{"compound": "IrO4Ti", "space_group": "Cmmm, no. 65", "system": "+1% uniaxial strain along [001]", "method": "MACE-MPA-0 (machine-learned potential)", "average volume per atom [Å3/atom]": 11.1}
{"compound": "spinel cobalt(II,III) oxide", "method": "AM05", "maximum local spin moment [μ_B]": 2.118, "observed": "ordered moment 3.4 μB (spinel, for Co, neutron diffraction)"}
{"compound": "SrCa2F6", "space_group": "I4/mmm", "system": "+1.5% uniaxial strain along [100]", "method": "PET-OMAD-S (machine-learned potential)", "E_strain [meV/atom]": 0.946, "uniaxial stress σ (positive in tension) [GPa]": 1.400}
{"compound": "Co8NbTa2Ti", "space_group": "R3m, no. 160", "method": "r2SCAN+rVV10", "DOS within ~0.4 eV of E_F [states/eV per atom]": 1.081, "spin polarization near E_F [%]": 1.91, "maximum local spin moment [μ_B]": 1.450}
{"compound": "Hf4S12SnZr", "system": "nanosheet", "method": "HSEsol", "calculated direct band gap [eV]": 1.511}
{"compound": "MoSe6Te2W3", "space_group": "Pm, no. 6", "method": "r²SCAN", "remark": "doubtful: it includes the strain energy of another functional's geometry", "E_f [eV per atom]": -0.51}
{"compound": "rhombohedral germanium telluride", "method": "PBE", "average volume per atom [Å3/atom]": 28.4, "observed": "GeTe (Fm-3m): volume 26.81 Å³/atom (diffraction)"}
{"compound": "Zr2AgCuSi4", "space_group": "P-4m2", "system": "-0.5% uniaxial strain along [110]", "method": "LDA", "DOS within ~0.2 eV of E_F [states/eV per atom]": 0.388, "E_strain [meV/atom]": 0.276, "uniaxial stress σ (positive in tension) [GPa]": -1.294}
{"compound": "wurtzite InP", "space_group": "P63mc", "method": "RPBE+D3", "average volume per atom [Å3/atom]": 26.1, "observed": "InP (F-43m): volume 25.03 Å³/atom (diffraction)"}
{"compound": "CaCuOS", "space_group": "Pmmm, no. 47", "method": "PBE+D4", "E_f [eV per atom]": -1.23}
{"compound": "Ag5In3S4", "space_group": "Cm, no. 8", "method": "PBEsol", "density [g/cm^3]": 5.612, "average nearest-neighbor distance [Å]": 2.443, "cell length a [Å]": 8.461, "length of lattice vector b [Å]": 7.152, "c [Å]": 10.15, "interaxial angle β in the conventional cell [°]": 102.7}
{"compound": "CuPt-ordered AsIn2P", "system": "-0.5% uniaxial strain along [0001]", "method": "PBE0", "calculated direct band gap [eV]": 1.272}
{"compound": "YScInN3", "space_group": "Imm2", "method": "PBEsol0", "calculated band-gap energy [eV]": 2.93}
{"compound": "matlockite (ClFPb)", "space_group": "P4/nmm, no. 129", "system": "-1.5% biaxial strain in the (001) plane", "method": "LDA", "calculated band-gap energy [eV]": 3.17, "observed": "unstrained ClFPb (P4/nmm): band gap 5.2 eV (single crystal, reflection spectroscopy)"}
{"compound": "In2SSe", "system": "nanosheet", "method": "PBEsol", "remark": "doubtful", "ionization potential (IP) [eV]": 6.10}
{"compound": "Al2BiLaO6", "space_group": "R32, no. 155", "system": "-0.75% biaxial strain in the (0001) plane", "method": "PET-OMAD-S (machine-learned potential)", "average volume per atom [Å3/atom]": 10.7}
{"compound": "TaWMo2P4", "space_group": "Pmm2", "method": "r2SCAN+rVV10", "calculated band-gap energy [eV]": 0.00}
{"compound": "B2Ga3NP4", "space_group": "R3m, no. 160", "system": "+6.75% shear strain between [0001] and [11-20]", "method": "HSE06", "calculated direct band gap [eV]": 0.466}
{"compound": "AsIn2N", "space_group": "P3m1, no. 156", "system": "-0.75% biaxial strain in the (0001) plane", "method": "PET-OMat-S (machine-learned potential)", "E_strain [meV/atom]": 0.808, "avg. in-plane stress (+ = tension) [GPa]": -0.774}
{"compound": "CCr4N3", "space_group": "Pm-3m, no. 221", "method": "PBEsol", "remark": "not the ground state", "DOS within ~0.2 eV of E_F [states/eV per atom]": 0.820, "Hill shear modulus [GPa]": 133.9, "VRH-averaged elastic modulus E [GPa]": 348.8, "elastic constant C44 [GPa]": 98.22, "maximum local spin moment [μ_B]": 1.904, "shear sound speed (polycrystalline) [km/s]": 4.508}
{"compound": "Co2CrFeN4", "space_group": "Cm, no. 8", "system": "-1.5% biaxial strain in the (001) plane, other dimensions held", "method": "PBEsol", "DOS within ~0.2 eV of E_F [states/eV per atom]": 0.694, "E_strain [meV/atom]": 7.656, "avg. in-plane stress (+ = tension) [GPa]": -8.401}
{"compound": "Pt3Zn3GaSn", "space_group": "Amm2", "method": "PET-OMAD-S (machine-learned potential)", "E_f [eV per atom]": -0.35}
{"compound": "GdNi3Si2", "space_group": "Imma, no. 74", "method": "PBE+U", "cell length a [Å]": 6.764, "length of lattice vector b [Å]": 9.336, "c [Å]": 5.392}
{"compound": "CoFe2Sn3V3", "space_group": "P-62c, no. 190", "method": "PBE", "net magnetization [μ_B/atom]": 0.03}